First-principles data

Compound; Space group; Case; Method; Remark; Calculated electronic band gap [eV]; lab value
Ir₂PdZn₄; I4/mmm, tetragonal; -; PBEsol; -; 0.00; -
NdFeSi₃; Fmm2, orthorhombic; -; r²SCAN; -; 0.00; -
Ti4Cr; I4/m; -; OFR2; -; 0.00; -
HfSeH2; R3m; -2.25% biaxial strain in the (0001) plane; DD-r2SCANH; -; 0.98; -
CsAg2Bi; Pmmn; -; HLE17; -; 0.00; -
monoclinic Ga₂O₃; -; -; mBJ; -; 4.50; band gap 4.8 eV
CdHg₃Se₃Te; R3m, rhombohedral; -; HSE06; -; 0.18; -
calcite-type MgCO₃; -; -; WC; -; 4.90; -
TiW; Fd-3m; -; LDA; -; 0.00; -
AlAs; P4₂/mnm, tetragonal; -; MS2; -; 1.77; AlAs (F-43m): band gap 2.16 eV
LiSr₂CuAs₂; P6̄m2, hexagonal; -; LDA; doubtful: the result may owe much to the strain of another method's geometry; 0.30; -
InGaS₂Se; Cmc2₁, orthorhombic; -0.75% uniaxial deformation along [010]; evGW@r2SCAN; -; 2.79; -